Crystal & Symmetry & System & Theory & Computed minimum vertical band gap [eV] & measured \\
\hline
C20H8N2S4 & P21/c & at 2 GPa & rVV10 & 1.764 & - \\
RbVBr6 & F-43m & - & GLLB-SC & 1.026 & - \\
Cs2CuAuI6 & I4/mmm & - & PBEsol & 0.574 & - \\
Ag3AuO6 & P1 & - & HSE12 & 2.343 & - \\
CaAg2SnSe4 & I-42m & on the lattice of CaAg2SnS4 & r2SCAN & 1.234 & - \\
Ba2CdZnO2S2 & P3m1 & - & LDA+U & 2.259 & - \\
CH7N7O4 & Pc & +0.75% biaxial strain in the (001) plane & B3LYP & 4.218 & - \\
La3CuSnSe7 & P63 & +1% biaxial strain in the (0001) plane & PBEsol0 & 3.044 & - \\
Ba2WO5 & Pnma & +0.75% shear strain between [001] and [100] & CAM-B3LYP & 7.550 & unstrained Ba2WO5 (Pnma): band gap = 3.9 eV (powder, UV-vis diffuse reflectance) \\
α-germanium monoselenide & - & +1.5% biaxial strain in the (001) plane & PBEsol0 & 2.082 & unstrained GeSe (orthorhombic layered, Pnma): smallest direct gap = 1.21 eV (300 K, photoreflectance) \\
C12H24N2Te2 & P-1 & - & MN12-SX & 1.736 & - \\
AuCuBr6 & R-3 & - & HSE06 & 0.395 & - \\